Computed values

Q: What does MS2 give for HfAlC2 [No. 166]?
A: The N(E) within ~0.2 eV of EF is 0.515 states/eV per atom and the avg. Fermi velocity vF is 4.619 10⁵ m/s.

Q: What does SevenNet-l3i5 (machine-learned potential) give for Mo3TlTe3 [No. 176] (-1% biaxial strain in the (10-10) plane)?
A: The V/N is 27.0 Å³ per atom.
Measurements on unstrained Mo3TlTe3 (P63/m) find a volume of 25.20 Å³/atom (diffraction).